rhombohedral BN, 2D slab, 1 monolayer by HSE06@PBE => calculated minimum vertical band gap 6.115 eV [measured: BN (hexagonal (layered), P63/mmc): smallest direct gap = 6.42 eV (film, 300 K, photocurrent excitation spectroscopy)]